1. PdGe (space group P4/nmm, #129): HSE atomic volume 15.6 Å³/atom; vs expt.: PdGe (Pnma): volume = 15.75 Å³/atom (diffraction)
2. SnGe₅C₂ (space group Cmm2, #35), pressure: 8 GPa: r²SCAN (remark: doubtful: the cell's symmetry or starting geometry may have kept it from a lower structure) atomic volume 16.7 Å³/atom
3. W2IrPt (space group I4/mmm): r²SCAN atomic volume 15.0 Å³/atom
4. HfRu2P2 (space group I4/mmm): DFT-LDA atomic volume 14.0 Å³/atom
5. VFeBi (space group P63/mmc): DFT-LDA (remark: doubtful) atomic volume 14.9 Å³/atom
6. Cu₂Mg₂Ba (space group I4/mmm, #139): r²SCAN+SOC atomic volume 23.6 Å³/atom
7. HgAg₂SiSe₃Te (space group Cm, #8): PET-OMat-S (machine-learned potential) atomic volume 28.1 Å³/atom
8. Ga₅InP₆ (space group P3m1, #156): GGA-PBEsol atomic volume 20.9 Å³/atom